Calculations on AgAlTe2 (P3m1) with DFT-PBEsol yield a shear modulus (Hill average) of 16.62 GPa, a Young's modulus (Hill average) of 45.48 GPa, an elastic constant C11 of 77.68 GPa, an elastic constant C12 of 42.30 GPa, an elastic constant C13 of 40.94 GPa and an elastic constant C33 of 125.0 GPa.
With DFT (r2SCAN), we obtain for Li4AuNI2 (Immm) (remark: doubtful: two programs disagree under PBEsol; without LO-TO splitting) a highest zone-center phonon of 633 cm⁻¹.
Calculations on In2Ga3N5 (I-4m2) (at 2 GPa) with hybrid DFT (HSE06) yield a lowest optical phonon at the zone centre (negative if imaginary) of 91.02 cm⁻¹.
With rVV10, we obtain for V2SnPtS8 (P3m1) a magnetic moment of 0.2 μB per atom.
Calculations on LaYNi4In2 (P-6m2) with DFT-PBEsol yield a lowest optical phonon at the zone centre (negative if imaginary) of 70.41 cm⁻¹, a resistivity from phonons at 300 K (in the basal plane) of 18.53 μΩ cm, a resistivity from phonons at 300 K (along c) of 44.13 μΩ cm, an electron-phonon coupling constant λ of 0.355 and an electrons' mean free path at 300 K of 6.028 nm.
With DFT (r2SCAN), we obtain for YAg2Zn2 (I4/mmm) a lowest optical phonon at the zone centre (negative if imaginary) of 94.25 cm⁻¹.
Calculations on Sc3CoAl3Ge2 (P-62m) with DFT (LDA) yield a density of states within about 0.2 eV of the Fermi level of 0.319 states/eV per atom.
With r2SCAN+SOC, we obtain for PdCuSb2 (P-3m1) (on the lattice of PdAuSb2) a computed band gap of 0.0 eV.
With DFT (LDA), we obtain for lithium telluride (P4/nmm) a volume of 20 Å³ per atom. As measured, Li2Te (Fm-3m) has a volume of 22.93 Å³/atom (diffraction).
Calculations on HgSnSe (Cmme) with AM05 yield a computed band gap of 0.0 eV.
With DFT (LDA), we obtain for Ra2Be4AsP3 (Amm2) a formation energy of -0.7 eV per atom.
Calculations on NiPt (P4/mmm) (on the lattice of RuPt) with r2SCAN+SOC yield a magnetic moment of 0.6 μB per atom. Experimentally, unstrained NiPt (disordered, Fm-3m) has a saturation moment per atom of 0.25 μB (disordered, vibrating sample magnetometer).